Calculated properties

At the SOGGA level, trigonal PtCuBi2 (P-3m1) shows a volume per atom of 21.5 A^3/atom.
At the r2SCAN level, tetragonal Al2GeSe (I-42d) shows a volume per atom of 23.6 A^3/atom.
According to r2SCAN, tetragonal Ti6CuNi (P4/mmm) has a volume per atom of 15.4 A^3/atom.
According to HSE06+D3, monoclinic HfSnS4 (P21/m) has a volume per atom of 23.2 A^3/atom.
According to HSE06, tetragonal InVO4 (I41/a) has a volume per atom of 11.0 A^3/atom. When InVO4 (Cmcm) is measured, the volume is 13.53 Å³/atom (diffraction).
According to PBEsol, tetragonal Nb8Rh (I4/mmm) has a volume per atom of 17.0 A^3/atom.
According to PET-OMat-S (machine-learned potential), orthorhombic NbCrMo (Imma) has a volume per atom of 15.7 A^3/atom.
According to PET-MAD-S 1.6 (machine-learned potential), tetragonal ordered Sc0.5Al0.5N (P4/nmm) has a volume per atom of 9.9 A^3/atom.
According to MACE-MPA-0 (machine-learned potential), triclinic Ag7Cu2 (P-1) has a volume per atom of 16.8 A^3/atom.
At the HSE06 level, monoclinic Ca2MoO5 (C2) shows a volume per atom of 15.1 A^3/atom.
At the r2SCAN level, Zr4SnC2Se (P-6m2) shows a volume per atom of 17.3 A^3/atom.
At the SevenNet-0 (machine-learned potential) level, orthorhombic In5N2PAs2 (Imm2) shows a volume per atom of 22.5 A^3/atom.